Computed values

compound; space group; case; experiment; functional; result
Cd2HgSe3; Cc; -0.75% biaxial strain in the (001) plane; -; HSEsol; "calculated smallest direct gap 0.867 eV; energy relative to the unstrained cell 0.906 meV/atom; mean in-plane stress, positive in tension -0.696 GPa"
sodium bismuth sulfide (NaBiS₂); R3̄m, rhombohedral; -; NaBiS2 (alloy, Fm-3m): band gap 1.4 eV (nanostructure, optical absorption); DFT (PBEsol); calculated smallest direct gap 1.544 eV
Cd2SeTe; P3m1; -; -; DFT (PBEsol); calculated smallest direct gap 0.156 eV
RbMg₄P₂Sb; P4/mmm, tetragonal; -; -; r2SCAN+D3(BJ); calculated smallest direct gap 1.480 eV
magnesium orthogermanate (Mg₂GeO₄); Imma, orthorhombic; on the lattice of Mg2SiO4; Mg2GeO4 (spinel, Fd-3m): optical gap 5.1 eV (film, spectroscopic ellipsometry); optPBE-vdW; calculated smallest direct gap 3.608 eV
Sn₂Be₂SSe₃; P3m1, trigonal; -; -; hybrid DFT (HSE06); calculated smallest direct gap 0.750 eV
Al₃InP₃As; Pmm2, orthorhombic; -; -; r2SCAN+D3(BJ)-ATM; calculated smallest direct gap 1.894 eV
SrLa₂Te₂F₄; I4/mmm, tetragonal; -; -; DFT (r2SCAN); calculated smallest direct gap 1.184 eV
CsAcSeTe; R3m, rhombohedral; -1.6% uniaxial strain along [0001]; -; DSH; calculated smallest direct gap 3.746 eV
PNO; I212121; -1% biaxial strain in the (010) plane; -; hybrid DFT (HSE06); "calculated smallest direct gap 7.218 eV; energy relative to the unstrained cell 1.862 meV/atom; mean in-plane stress, positive in tension -1.981 GPa"
w-BN; P63mc; +0.75% shear strain between [11-20] and [1-100]; BN (hexagonal (layered), P63/mmc): smallest direct gap 6.42 eV (film, 300 K, photocurrent excitation spectroscopy); DFT (PBEsol); calculated smallest direct gap 8.203 eV
lithium niobite (LiNbO₂); P6₃/mmc, hexagonal; -; -; hybrid DFT (HSE06); calculated smallest direct gap 2.423 eV
Cd₄ZnSTe₄; R3m, rhombohedral; -; -; hybrid DFT (HSE06); "calculated smallest direct gap 1.141 eV; hole mass (harmonic mean over directions) 0.259 m_e"
calcium carbide-II; -; -; -; hybrid DFT (HSE06); calculated smallest direct gap 3.987 eV
NbIrSn; F4̄3m, cubic; +0.8% biaxial strain in the (001) plane; -; optB86b-vdW; calculated smallest direct gap 0.996 eV
AgZnAsS₄; I4̄, tetragonal; -; -; evGW0@r2SCAN; calculated smallest direct gap 3.187 eV
KSrSb; P4/nmm, tetragonal; -; -; rVV10; calculated smallest direct gap 1.079 eV
PbSi₇C₈; R3m, rhombohedral; -; -; hybrid DFT (HSE06); "calculated smallest direct gap 1.701 eV; hole mass (harmonic mean over directions) 0.611 m_e"
InGaAl₂N₄; Amm2, orthorhombic; -; -; DD-RSH-CAM; calculated smallest direct gap 3.430 eV
SnBr2; C2/m; -0.75% uniaxial strain along [100]; unstrained SnBr2 (Pnma): band gap 3.4 eV (powder, 300 K, diffuse reflectance); r2SCAN+rVV10; calculated smallest direct gap 2.306 eV
ordered Sn₀.₅Si₀.₅O₂; P2/c, monoclinic; -; -; WC; calculated smallest direct gap 2.555 eV
vacancy-ordered double perovskite rubidium hexachlorostannate; -; +2% uniaxial strain along [001]; unstrained Rb2SnCl6 (Fm-3m): optical gap 4.42 eV (powder, diffuse reflectance); TASK; calculated smallest direct gap 3.777 eV
4H-ZnS; P63mc; at 5 GPa; ZnS (4H, P63mc) at ambient pressure: band gap 3.85 eV; hybrid DFT (HSE06); calculated smallest direct gap 3.567 eV
palladium tetrafluoride (PdF₄); Fdd2, orthorhombic; +0.8% biaxial strain in the (001) plane; -; HISS; calculated smallest direct gap 3.963 eV
Hf₂ZrTiO₈; Imm2, orthorhombic; -; -; hybrid DFT (HSE06); calculated smallest direct gap 4.328 eV
Li10N3Br; P-6m2; -; -; DFT (PBEsol); calculated smallest direct gap 1.767 eV
Mg4ZnSe5; R-3m; -; -; DFT (PBEsol); calculated smallest direct gap 1.372 eV
pyrite-type GeN₂; -; -; -; DFT (r2SCAN); calculated smallest direct gap 3.401 eV
LaPbSbO₆; P312, trigonal; +1% biaxial strain in the (11-20) plane; -; hybrid DFT (HSE06); calculated smallest direct gap 3.770 eV
ordered Ga₀.₇₅Al₀.₂₅N; R3m, rhombohedral; +1.6% uniaxial strain along [11-20]; Ga0.75Al0.25N (alloy, P63mc): band gap 3.95 eV (film, 106 nm, 300 K, spectroscopic ellipsometry); HSEsol+SOC; "calculated smallest direct gap 3.442 eV; energy relative to the unstrained cell 2.669 meV/atom; uniaxial stress, positive in tension 4.856 GPa"
Mg₃SSe₂; Immm, orthorhombic; -2% biaxial strain in the (001) plane; -; DD-RSH-CAM; calculated smallest direct gap 3.023 eV
YGe₂TaO₈; I4̄m2, tetragonal; on the lattice of ScGe2TaO8; -; DFT (r2SCAN); calculated smallest direct gap 4.587 eV